1. F6FePd (R-3): r²SCAN (remark: the magnetic order is undecided) largest atomic magnetic moment 3.87 μB, magnetization 0.00 T
2. Be2MgO3 (Pca21): r²SCAN formation energy from the elements -2.9 eV per atom
3. Cl3PbRb (P4/mbm): r²SCAN+rVV10 volumetric mass density 3.98 g/cm³, decomposition energy (negative if stable) 47 meV/atom, crystal binding energy relative to isolated atoms 3.35 eV per atom
4. hexagonal GePd2 (P-62m): r²SCAN total magnetic moment per atom 0.0 μ_B/atom
5. BaCoIn4Mg (P4/mmm): r²SCAN total magnetic moment per atom 0.0 μ_B/atom
6. AgFeCl3 (C2221): HSE06 computed VBM–CBM gap 3.5 eV
7. trirutile Bi2MgO6: HSE06 with spin-orbit coupling offset of the lowest direct bandgap above the fundamental bandgap (HSE06 hybrid functional with spin–orbit interaction) 0.00 eV, spin–orbit lowering of the HSE06 gap E_g -0.05 eV
8. rhombohedral KIO3 (R3m): PBE mean atomic volume 19 Å³ per atom [measured: KIO3 (P1): volume = 17.76 Å³/atom (diffraction)]
9. LaPtSi (P63/mmc): r²SCAN volumetric mass density 8.94 g/cm³, decomposition energy (negative if stable) 30 meV/atom, crystal binding energy relative to isolated atoms 5.98 eV per atom, N(E_F) 0.81 per eV per atom
10. Bi6Ca3Cl8Te2 (C2/m): r²SCAN+rVV10 formation energy from the elements -1.5 eV per atom
11. CsNaMn4P4 (P4/mmm): r²SCAN largest atomic magnetic moment 3.58 μB, magnetization 0.00 T, absolute DOS spin polarization at E_F 0.0 %, energy change from FM to the most stable non-FM ordering -352 meV per magnetic atom
12. Al3F13K2Tl2 (P2/m): r²SCAN+rVV10 mean atomic volume 15 Å³ per atom
13. As2Sr3 (P-3m1): PBE total magnetic moment per atom 0.0 μ_B/atom
14. Li2MgS2 (P-3m1): r²SCAN mean atomic volume 16 Å³ per atom
15. SbICl2 (P21/m): rev-vdW-DF2 volumetric mass density 4.18 g/cm³
16. HHoO2 (Pmn21): a learned potential, harmonic, on a structure that the potential relaxed and DFT didn't lowest Γ-point optical phonon frequency from a machine-learned potential (negative if imaginary) 87 cm⁻¹, maximum phonon frequency at Γ from a machine-learned interatomic potential (no NAC) 3751 cm⁻¹, phonon ω_min over cell-doubling q (ML potential, < 0 if imaginary) 45 cm⁻¹, MLIP minimum phonon frequency ω_min (negative if imaginary, otherwise 0) 0 cm⁻¹, maximum phonon frequency (machine-learning potential) 3752 cm⁻¹, average phonon frequency from a machine-learning interatomic potential 649 cm⁻¹
17. Zn2BeMoN4 (I-4): r²SCAN+rVV10 volumetric mass density 5.62 g/cm³, decomposition energy (negative if stable) 25 meV/atom, crystal binding energy relative to isolated atoms 4.62 eV per atom
18. BaBiCu (P63/mmc): r²SCAN+rVV10 volumetric mass density 7.50 g/cm³, decomposition energy (negative if stable) 62 meV/atom, crystal binding energy relative to isolated atoms 3.64 eV per atom
19. H5MgSc (P4/mmm): r²SCAN formation energy from the elements -0.4 eV per atom
20. CaMnBi2 (P4/nmm): r²SCAN largest atomic magnetic moment 4.26 μB, magnetization 0.00 T, absolute DOS spin polarization at E_F 0.0 %, energy change from FM to the most stable non-FM ordering -260.2 meV per magnetic atom [measured: ordered moment = 3.73 μB (for Mn, at 10 K, by neutron diffraction, on a powder)]
21. Ba2CaMg3P4 (P42/mcm): r²SCAN+rVV10 total magnetic moment per atom 0.0 μ_B/atom
22. As2CuMn2Rb (P4/nmm): r²SCAN+rVV10 total magnetic moment per atom 0.0 μ_B/atom
23. Cu2S (Fm-3m): r²SCAN mean atomic volume 14 Å³ per atom [measured: Cu2S (P43212): volume = 15.02 Å³/atom (diffraction)]
24. LiOH (Ama2): r²SCAN+rVV10 formation energy from the elements -1.7 eV per atom [measured: LiOH (P4/nmm): formation enthalpy = -487.4 kJ/mol (powder, 298.15 K, solution calorimetry in water)]
25. TiRh2Pd2 (Cmmm): r²SCAN volumetric mass density 10.80 g/cm³, decomposition energy (negative if stable) 0 meV/atom, crystal binding energy relative to isolated atoms 5.31 eV per atom, N(E_F) 0.71 per eV per atom
26. Ca2Fe2NSi2 (C2/m): r²SCAN formation energy from the elements -0.6 eV per atom
27. BClMg2N2 (C2/m): r²SCAN formation energy from the elements -1.3 eV per atom
28. NaTe4Tl3 (I422): HSEsol formation energy from the elements -0.4 eV per atom
29. Cr2FeTe4 (C2/m): PBE mean atomic volume 23 Å³ per atom
30. CsTcH8 (Cc): r²SCAN mean atomic volume 11 Å³ per atom
31. Cl5Re (C2221): r²SCAN+rVV10 formation energy from the elements -0.8 eV per atom [measured: Cl5Re (MoCl5 type): formation enthalpy = -372 kJ/mol]
32. O11Ra5Sr (P4/mmm): r²SCAN+rVV10 mean atomic volume 18 Å³ per atom